rhombohedral Ba2BiTaO6, +0.8% (10-10) biaxial strain by PBE (remark: doubtful: the cells may differ in a second way, such as a distortion that only some of them made, so their differences needn't come from the stated change) -> V/N 16.2 Å³ per atom
orthorhombic titanium monosilicide (TiSi) (space group No. 65) by PBE -> density of states within about 0.2 eV of the Fermi energy 0.596 states/eV per atom, average Fermi velocity 4.301 10⁵ m/s
trigonal C1 N2 Zr3 (space group No. 164) by PET-OMAD-S (machine-learned potential) -> incompressibility 229 GPa
trigonal carborundum (SiC) (space group No. 156) by RPBE (remark: doubtful: it includes the strain energy of another functional's geometry) -> formation energy from the elements -0.23 eV/atom; vs measured: SiC (phase not stated): formation enthalpy -65.3 kJ/mol (298 K)
rhombohedral cobalt zinc oxide CoZnO3 (space group No. 148), +0.5% strain applied along the [0001] axis by PW91 -> magnetic moment per atom 0.20 μB/atom
monoclinic ordered W0.5Mo0.5Si2 (space group No. 3) by PBEsol -> formation energy from the elements -0.47 eV/atom
rhombohedral lead magnesium selenide PbMgSe2 (space group No. 160) by rev-vdW-DF2 -> theoretical minimum direct band gap 1.831 eV
B2NP (space group P3m1), -0.5% uniaxial strain along [1-100] by MACE-MPA-0 (machine-learned potential) (remark: without LO-TO splitting) -> ω_max(Γ) 732 cm⁻¹
Li7TaO6 (space group R3) by PET-MAD-S 1.6 (machine-learned potential) -> V/N 9.1 Å³ per atom
orthorhombic Hf1 O8 Si2 Zr1 (space group No. 25), at the lattice parameters of HfZrTi2O8 by PBE -> theoretical minimum direct band gap 1.571 eV
hexagonal intermetallic BiPd (space group No. 194), +0.8% strain applied along the [1-100] axis by CHGNet 0.3.0 (machine-learned potential) -> V/N 23.2 Å³ per atom; vs measured: unstrained BiPd (P63/mmc): volume 22.04 Å³/atom (diffraction)
tetragonal rubidium silver oxide RbAgO (space group No. 139), -1.5% (001) biaxial strain by r2SCAN -> cell parameter a 9.886 angstrom, lattice parameter c 5.853 angstrom, ρ_calc 4.862 g/cm³, average nearest-neighbor distance 2.289 angstrom, shortest center-to-vertex distance in the O coordination polyhedron 2.044 angstrom, maximum distance from O to its first-shell neighbors 2.044 angstrom; vs measured: unstrained RbAgO (I4/mmm): a = 10.025, c = 5.67 Å (diffraction)
monoclinic C2 Si3 (space group No. 12) by r2SCAN -> V/N 12.2 Å³ per atom
rhombohedral ordered Ga0.5Al0.5P (space group No. 160), at the lattice parameters of GaAlAs2 by PBEsol -> Hill-averaged shear modulus GH 43.34 GPa, Hill Young's modulus EH 98.85 GPa, c11 108.5 GPa, c12 17.18 GPa, c13 11.61 GPa
rhombohedral lanthanum iron oxide (LaFeO3) (space group No. 167) by r²SCAN+rVV10 -> density of states within about 0.2 eV of the Fermi energy 0.330 states/eV per atom, spin polarization near the Fermi level -41.57 %, largest atomic spin magnetic moment 3.548 μ_B; vs measured: LaFeO3 (Pnma): ordered moment 4.4 μB (for Fe, at 110 K, by neutron diffraction, on a polycrystal)
orthorhombic strontium tin titanium oxide Sr3SnTi2O9 (space group No. 65), +0.8% (001) biaxial strain by PBEsol -> V/N 12.5 Å³ per atom
rhombohedral Ge3 N8 Zr3 (space group No. 146) by r2SCAN -> theoretical bandgap 2.59 eV
fluorite-type CoSi2 (space group Fm-3m), +1% biaxial strain in the (001) plane by PET-OMat-S (machine-learned potential) (remark: without LO-TO splitting) -> ω_max(Γ) 334 cm⁻¹
rhombohedral ordered Hf0.5Zr0.5Se2 (space group No. 166) by PBE -> density of states at the Fermi energy 0.316 states/eV per atom
TaNbCo6 (space group P4/mmm) by SCAN -> V/N 11.6 Å³ per atom
Ga3AlSb4 (space group P3m1) by PET-OMat-S (machine-learned potential) -> V/N 30.1 Å³ per atom
tetragonal zinc gallium sulfide (ZnGa2S4) (space group No. 121) by PBE+D3(BJ) -> V/N 20.3 Å³ per atom
tetragonal silver cobaltite (AgCoO2) (space group No. 123), at 4 GPa by PBE (remark: not the ground state) -> density of states within about 0.2 eV of the Fermi energy 0.983 states/eV per atom, average Fermi velocity 2.412 10⁵ m/s, spin polarization near the Fermi level -64.35 %, largest atomic spin magnetic moment 2.589 μ_B
trigonal As1 B3 Ga3 N5 (space group No. 156) by PBE+D3(BJ) -> ρ_calc 5.374 g/cm³, average nearest-neighbor distance 1.747 angstrom, cell parameter a 2.801 angstrom, lattice parameter c 17.57 angstrom, average first-shell bond length around the As site 2.453 angstrom